Computed values

rhombohedral BaGe<sub>2</sub> (barium germanide) (#166) / GGA-PBEsol / volume: 29 Å³/atom; vs measured: BaGe2 (I41/amd): volume = 27.76 Å³/atom (diffraction)
rock-salt BaO, +1% isotropic strain within the (001) plane / PET-OMat-S (machine-learned potential) / volume: 22 Å³/atom
Mg3ZnSe2Te2 (R3m) / PET-OMat-S+D3(BJ) (machine-learned potential) (remark: without LO-TO splitting) / top optical phonon: 319 cm-1
tetragonal YSi<sub>2</sub>TaO<sub>8</sub> (#119) / DD-RSH-CAM / calculated smallest direct gap: 6.778 eV
orthorhombic Hg<sub>3</sub>Zn<sub>2</sub>Se<sub>5</sub> (mercury zinc selenide) (#44) / B3LYP / calculated smallest direct gap: 0.824 eV
rhombohedral SiGe<sub>4</sub> (#160) / HSE / calculated smallest direct gap: 1.068 eV; vs measured: Si0.2Ge0.8 (hexagonal (lonsdaleite, 2H) random alloy, P63/mmc): band gap = 0.57 eV (nanostructure, 4 K, photoluminescence)
TaTiSi2 (Amm2) / PET-MAD-S 1.6 (machine-learned potential) / bulk modulus: 168 GPa
hexagonal CaNaAt<sub>3</sub> (#194) / HSE / calculated smallest direct gap: 2.456 eV